First-principles data

compound & symmetry & case & theory & remark & result & experiment \\
\hline
avogadrite (KBF4) & Pnma & (001) surface, 10.5 Å film & LDA & doubtful: it includes the strain energy of another functional's geometry & specific surface energy 0.23 J/m^2 & - \\
Ag2In4BiSbTe4 & C222 & - & LDA & - & bulk modulus B 46 GPa & - \\
Ir4CoRu4 & Imm2 & - & PBEsol & - & density of states within about 0.4 eV of the Fermi energy 0.973 states/eV per atom; energy relative to the composition-weighted average of Ir4Co5 and Ir4Ru5 in their I4/mmm forms 10.67 meV/atom & - \\
InGa3NAs3 & Pm & V_{Ga}^0 defect (next to 4 As), 32-atom cell & HSEsol & - & density of states within about 0.4 eV of the Fermi energy 0.089 states/eV per atom & - \\
Ba2Zn3In4Sn & P-4m2 & Zn_{In}^0 defect (site 2 of 3), 30-atom cell, from the pure elements & PBEsol & - & defect formation enthalpy ΔHf 0.49 eV & - \\
coesite (silica) & - & - & HSE06 & doubtful: it includes the strain energy of another functional's geometry & E_f -2.94 eV atom⁻¹ & formation enthalpy = -907.7 kJ/mol (298.15 K, lead borate solution calorimetry against quartz) \\
Ni2CuAl3 & P21/m & V_{Ni}^0 defect (site 1 of 2), 24-atom cell & TM & - & density of states within about 0.4 eV of the Fermi energy 0.307 states/eV per atom & - \\
FeSi2 (iron disilicide) & Cmce & Ru_{Fe} defect (site 1 of 2), 1 in 8 & HSE06 & - & calculated widest band gap in the vicinity of the Fermi level 1.643 eV; calculated gap between the highest occupied and lowest unoccupied levels 1.643 eV & undoped FeSi2 (orthorhombic β, Cmce): band gap = 0.85 eV (298 K, direct) \\